First-principles data

Within r2SCAN, BaMn2P2 (I4/mmm) is found to have a Mn spin magnetic moment ms of 3.71 μB. In the lab, it shows an ordered moment of 4.2 μB (ThCr2Si2-type tetragonal, powder, for Mn, neutron diffraction).